How well do first-principles methods describe MgTi2O5 (Cmcm)?

Density
- calculated, r²SCAN: 3.169 g/cm³
- measured: 3.58 g/cm³
- measured: 3.66 g/cm³

Static dielectric constant
- calculated, PBEsol: 10.51
- measured: 16 (pseudobrookite type, ceramic, 293 K, at 1 MHz)
- measured: 17.4 (powder, microwave dielectric measurement)

Young's modulus
- calculated, r²SCAN: 104 GPa
- measured: 250 GPa (298 K)
- measured: 241 GPa (polycrystal)